{"formula": "CaRhBeSi2", "sg": "P4/nmm", "xc": "DFT (PBE)", "E_f [eV atom⁻¹]": -0.54}
{"formula": "zincospiroffite (Zn2Te3O8)", "xc": "HSE06 hybrid DFT", "magnetic moment [Bohr magnetons per atom]": 0.00}
{"formula": "ZrRuSi3", "sg": "I4mm", "xc": "PBEsol, Reuss's bound at 300 K", "bulk modulus in the Reuss approximation at 300 K calculated with the PBEsol functional [GPa]": 142}
{"formula": "LiFe2P2", "sg": "I4/mmm", "xc": "DFT (PBEsol)", "ρ [g cm⁻³]": 4.86, "DOS at E_F [per eV per atom]": 0.74}
{"formula": "CaAgP", "sg": "P6_3/mmc", "xc": "r2SCAN with spin-orbit coupling", "signed inversion gap at the r2SCAN level (positive if normal, negative if inverted) [eV]": 0.61}
{"formula": "LiRh2In", "sg": "Fm-3m", "xc": "r2SCAN meta-GGA", "V/N [Å³ per atom]": 14.8}
{"formula": "MoO3", "sg": "Cmcm", "xc": "r2SCAN+rVV10", "E_f [eV atom⁻¹]": -2.08, "experiment": "MoO3 (Pnma): formation enthalpy = -755 kJ/mol, or -1.956 eV/atom (298 K)"}
{"formula": "Li2Al2Si", "sg": "Fdd2", "xc": "r2SCAN meta-GGA", "ρ [g cm⁻³]": 1.83, "E_coh [eV atom⁻¹]": 3.04, "DOS at E_F [per eV per atom]": 0.179}
{"formula": "SbAsS3", "sg": "C2", "xc": "r2SCAN+rVV10", "V/N [Å³ per atom]": 25.2}
{"formula": "Pr2Os3Rh3B4", "sg": "P6/mmm", "xc": "r2SCAN+rVV10", "V/N [Å³ per atom]": 13.5}
{"formula": "BeAs2", "sg": "C222_1", "xc": "HSE06, on the structure from r2SCAN, of the electrons alone, at long wavelengths", "birefringence at the HSE06 level": 0.222, "refractive index from the HSE06 hybrid functional": 2.967}
{"formula": "Ca2Ti3O8", "sg": "R-3m", "xc": "r2SCAN meta-GGA", "E_f [eV atom⁻¹]": -3.37}
{"formula": "PbCl2-type ThS2", "sg": "Pnma", "xc": "r2SCAN meta-GGA", "average lattice thermal conductivity κ_L at 300 K without isotope scattering (Boltzmann transport equation, r2SCAN) [W/(m K)]": 2.55, "four-phonon scattering rate of heat-carrying phonons normalized to their total rate at 300 K (Boltzmann equation, r2SCAN functional) [%]": 11}
{"formula": "PtHfSe2S2", "sg": "R-3m", "xc": "r2SCAN+D4", "bulk modulus K [GPa]": 36}
{"formula": "Cs2AuF", "sg": "Pmmm", "xc": "r2SCAN+rVV10", "ρ [g cm⁻³]": 6.16, "E_hull (compound itself excluded from the hull) [meV per atom]": 20, "E_coh [eV atom⁻¹]": 3.16}
{"formula": "Re3BeAlSi4", "sg": "P4/nmm", "xc": "DFT-LDA", "TD-DFT optical penetration depth δ_p at λ = 30.4 nm [nm]": 69.2, "TD-DFT optical penetration depth δ_p at λ = 58.4 nm [nm]": 10.9, "30.4 nm reflectivity calculated with time-dependent DFT [%]": 0.34, "58.4 nm reflectivity calculated with time-dependent DFT [%]": 43.9}
{"formula": "Ba2OTe", "sg": "I-42d", "xc": "r2SCANh", "V/N [Å³ per atom]": 33.4, "experiment": "Ba2OTe (P4/nmm): volume = 31.49 Å³/atom (200 K, diffraction)"}
{"formula": "HfTiNi", "sg": "Ima2", "xc": "DFT (PBEsol)", "electrical resistivity due to phonon scattering at 300 K along the least resistive direction [μΩ·cm]": 77.73, "electrical resistivity anisotropy ratio (max/min)": 1.66, "electron-phonon resistivity at 77 K in the Ziman approximation [μΩ·cm]": 16.88, "phonon-limited TCR at 300 K [% per K]": 0.36, "Drude scattering time τ at 300 K [fs]": 8.9, "PBEsol plasma energy [eV]": 2.35}
{"formula": "HfIrAs", "sg": "P6_3mc", "xc": "the learned potential PET-MAD, at its own relaxed structure and not DFT's", "MLIP-optimized volume [Å³ per atom]": 17.31, "formation energy ΔE_f predicted by a machine-learned interatomic potential (MLIP) for its own relaxed structure [eV atom⁻¹]": -0.816, "energy above hull after MLIP-only relaxation [meV per atom]": 151}
{"formula": "K2CdSnS4", "sg": "C2", "xc": "DFT (PBEsol)", "E_f [eV atom⁻¹]": -0.86}
{"formula": "Sc2Au2Sn", "sg": "P4/mbm", "xc": "r2SCAN, for the best-conducting or the mean polarisation", "remark": "above a zero of ε1 at 4.73 eV that is too damped to count", "lowest plasmon resonance energy (max-conductivity or avg. polarization) [eV]": 12.54}
{"formula": "α-Fe2O3", "sg": "R-3c", "xc": "r2SCAN+U", "V/N [Å³ per atom]": 10.1, "experiment": "volume = 10.09 Å³/atom (diffraction)"}
{"formula": "TlGaBi", "sg": "P6_3/mmc", "xc": "r2SCAN meta-GGA", "ρ [g cm⁻³]": 9.76, "E_coh [eV atom⁻¹]": 2.30, "DOS at E_F [per eV per atom]": 0.419}
{"formula": "Cs2NaAs7", "sg": "R3m", "xc": "r2SCAN+rVV10", "E_f [eV atom⁻¹]": -0.40}
{"formula": "Re2BeAlSi2", "sg": "P4mm", "xc": "r2SCAN meta-GGA", "magnetic moment [Bohr magnetons per atom]": 0.13}
{"formula": "NaAgO", "sg": "I4/mmm", "xc": "r2SCAN meta-GGA", "ρ [g cm⁻³]": 4.77, "E_hull (compound itself excluded from the hull) [meV per atom]": -37, "E_coh [eV atom⁻¹]": 3.17}
{"formula": "wurtzite AgI", "xc": "r2SCAN+rVV10 with independent particles and HSE06's gap", "ion-clamped dielectric constant within the independent-particle approximation (IPA)": 4.59, "polarization anisotropy of the absorption onset [eV]": 0.06, "photovoltaic efficiency limit for an absorber thickness of 500 nm [%]": 11.0, "absorption coefficient at 589 nm [per μm]": 0.00, "experiment": "electronic permittivity = 4.2 (β (wurtzite))"}
{"formula": "CsAcGeTe4", "sg": "P21", "xc": "r2SCAN meta-GGA", "magnetic moment [Bohr magnetons per atom]": 0.00}
{"formula": "RuB8O6", "sg": "P-3", "xc": "r2SCAN meta-GGA", "magnetic moment [Bohr magnetons per atom]": 0.00}
{"formula": "full-Heusler Ni2NbGa", "xc": "r2SCAN meta-GGA", "E_f [eV atom⁻¹]": -0.36}
{"formula": "NaSnTa2S4", "sg": "R-3m", "xc": "optB86b-vdW", "E_f [eV atom⁻¹]": -1.11}
{"formula": "KBa2", "sg": "P6_3/mmc", "xc": "r2SCAN meta-GGA", "max. atomic moment [μB]": 0.17, "magnetic polarization J [T]": 0.01, "absolute value of the spin polarization at E_F [%]": 22, "energy of the lowest non-ferromagnetic order relative to the ferromagnetic state [meV per magnetic atom]": 156.5}